## Ga5Al3N8 [No. 156]
r2SCAN+rVV10 results
calculated energy band gap: 3.00 eV

## HfNiSi4 [Amm2], at 4 GPa
PW91 results
mean density of states in a window of roughly ±0.2 eV centred on E_F: 0.526 states/eV per atom

## paraelectric lithium metaniobate
PBE results
calculated energy band gap: 2.47 eV
measured: LiNbO3 (R3c): band gap = 4.0 eV (approximate value)

## nickel disilicide [No. 225]
PBE results
average volume per atom: 13.4 A^3/atom
measured: volume = 13.17 Å³/atom (diffraction)

## tetragonal barium metatitanate [No. 99], +1% strain along [001], no Poisson relaxation
vdW-DF-cx results
energy relative to the unstrained structure: 0.518 meV per atom
uniaxial normal stress (compression negative): 1.319 GPa

## W3MoS2Se6 [No. 156]
PBE+D3(BJ) results
a: 3.245 angstrom
c: 25.22 angstrom
density: 8.555 g/cm3
mean nearest-neighbour (NN) spacing: 2.491 angstrom

## NiAs-type manganese monoselenide [No. 194], biaxially strained by +2% in the (0001) plane
SevenNet-l3i5 (machine-learned potential) results
energy relative to the unstrained structure: 5.610 meV per atom
average in-plane stress (tensile positive): 2.335 GPa

## Zn3InScO6 [No. 160]
SCAN results
remark: doubtful: it includes the strain energy of another functional's geometry
ΔH_f: -2.12 eV per atom